Simulation summary

[r2SCAN] CuSbSe (No. 31): shear modulus = 22 GPa, Young's modulus = 60 GPa
[r2SCAN+rVV10] Ag2HgGeTe2Se2 (C2): density = 6.61 g/cm³, energy above competing phases = 32 meV/atom, cohesive energy = 2.85 eV/atom
[r2SCAN] barium bismuth tantalum oxide (Ba24Bi15TaO64) (No. 160): net moment = 0.00 μB/atom
[HSE06+D3] Bi4Te3Se3 (No. 160): theoretical least direct gap = 0.40 eV, theoretical band gap with spin-orbit coupling = 0.22 eV, density = 8.15 g/cm³, energy above competing phases = 0 meV/atom
[band alignment in G0W0 (on r2SCAN's bands)] barium samarium selenide (BaSm2Se4) (No. 62), (100)-oriented surface (remark: 4f levels left out): ionisation energy by G0W0 = 5.37 eV, electron affinity by G0W0 = 2.67 eV, margin for making hydrogen at pH 7 by G0W0 = 1.35 eV, margin for making oxygen at pH 7 by G0W0 = 0.11 eV, limiting margin for splitting neutral water by G0W0 at the most stable face = 0.11 eV
[r2SCAN] gallium vanadium oxide (Ga3VO7) (No. 160), (02-21)-oriented surface (remark: may be polar): surface energy = 1.21 J/m2
[r2SCAN+U] monoclinic NaMnO2: largest atomic moment = 3.32 μB, magnetisation = 0.00 T, lead of parallel spins over the best other order = -48 meV per magnetic atom; vs measured: ordered moment = 2.92 μB (for Mn, neutron powder diffraction)
[r2SCAN] Mg2Ag3 intermetallic (No. 139), (110)-oriented surface (remark: on (110), next to Ag): energy of H2's fragments side by side in r2SCAN = 0.09 eV